Calculated properties

Crystal & Symmetry & Case & Theory & Remark & Ionization energy [eV] & experimental value \\
\hline
diamond (carbon) & - & (1 1 1) slab, 12.3-Å-thick slab passivated with hydrogen & rev-vdW-DF2 & - & 3.8 & - \\
w-BN & P63mc & (11-20) surface, 10.2 Å film & DFT (r2SCAN) & - & 6.9 & - \\
(11-20) rhombohedral InGa2AlAs4 surface & R3m & 8.3 Å thick film & DFT (PBE) & - & 5.0 & - \\
Sb2Te3 & R-3m & sheet, 3 layers & PBE+D3(BJ) & - & 4.6 & - \\
silicon (Si) & - & (1 1 0) slab, 5.8-Å-thick slab passivated with hydrogen & hybrid DFT (HSE06) & - & 5.3 & - \\
monoclinic WMoS4 & Cm & freestanding sheet, 1L & PBE+D3(BJ) & - & 5.8 & - \\
BiSbTe3 & - & point defect Se_Te (next to 2 Bi and 1 Sb) in a sheet, 1 of 12 replaced & DFT (PBE) & doubtful & 5.3 & - \\
(1 1 1) vacancy-ordered double perovskite cesium tin(IV) iodide surface & - & 7.0 Å thick film & HSE06@PBE & - & 6.4 & Cs2SnI6 (Fm-3m): ionisation energy = 5.92 eV (approximate value, X-ray photoelectron spectroscopy) \\
In5GaTe6 & - & freestanding sheet & AM05 & - & 5.3 & - \\
(0 1 0) monoclinic B3AlP2As2 surface & Cm & 6.8 Å thick film & HSE06+D3(BJ) & - & 5.6 & - \\
(11-20) rhombohedral lanthanum aluminate surface & - & 10.7 Å thick film & PBE+D3 & - & 6.2 & - \\
(1 0 0) orthorhombic HgZnF4 surface & Cmmm & 14.0 Å thick film & PBE0@PBE & - & 10.0 & - \\
(11-20) rhombohedral MgZnSSe surface & R3m & 10.0 Å thick film & DFT (PBEsol) & - & 5.9 & - \\
MgSiO3 & - & (001) film, about 7 Å thick & DFT (PBE) & - & 6.7 & - \\
(11-20) rhombohedral In3Al2P5 surface & R3m & 4.0 Å thick film & DFT (PBEsol) & - & 5.6 & - \\
Ga2AlP2Sb & - & (11-20) film, about 8 Å thick (on the ordered crystal's own axes) & DFT (PBE) & - & 4.9 & - \\
rhombohedral silver bifluoride (AgHF2) & R-3m & (11-20) slab, 7.4 Å thick film & DFT (PBEsol) & - & 6.0 & - \\
Ba3GaN3 & P63/m & (0001) surface, 8.5 Å film & DFT (PBEsol) & - & 3.0 & - \\
monoclinic titanium trisulfide (TiS3) & P2_1/m & freestanding sheet, 1L & rVV10 & - & 5.5 & - \\
tetragonal HZO (HfZrO4) & I4_1/a & (1 1 0) slab, 3.6 Å thick film & DFT (PBE) & - & 5.9 & - \\
(0 0 1) rock-salt magnesium sulfide surface & Fm-3m & 12.9 Å thick film & DFT (PBEsol) & - & 5.5 & - \\
3R-MoS2 & R3m & sheet, 4 layers & DFT (LDA) & doubtful & 5.5 & MoS2 (2H monolayer, P63/mmc): ionisation energy = 6.02 eV (monolayer, UPS) \\
monoclinic Li3AlGa2S6 & C2 & freestanding sheet, 1L & DFT (LDA) & - & 7.0 & - \\
B3BiAsSb & P3m1 & (11-20) surface, 7.3 Å film & DFT (PBEsol) & - & 4.7 & - \\
(11-20) rhombohedral Ge3Sn surface & R3m & 8.5-Å-thick slab passivated with hydrogen & optB86b-vdW & - & 4.6 & - \\
KO3Br & R3m & (11-20) surface, 14.8 Å film & DFT (PBEsol) & - & 6.5 & - \\
(0 1 0) orthorhombic HfSnO4 surface & Cmmm & 13.6 Å thick film & DFT (PBEsol) & - & 7.4 & - \\
(0 1 0) monoclinic Ga4As3Sb surface & Cm & 8.2 Å thick film & DFT (PBEsol) & - & 5.1 & - \\
(11-20) rhombohedral SnSi3 surface & R3m & 8.1-Å-thick slab passivated with hydrogen & DFT (r2SCAN) & - & 4.8 & - \\
(0001) 4H-germanium surface & - & 13.3-Å-thick slab passivated with hydrogen & RPBE & - & 4.4 & - \\
(1 0 0) orthorhombic In3Ga2As4Sb surface & Imm2 & 8.5 Å thick film & DFT (PBE) & - & 4.6 & - \\
monoclinic SnPtS2Se2 & Pm & freestanding sheet, 2L & PBE+D3(BJ) & doubtful & 5.2 & - \\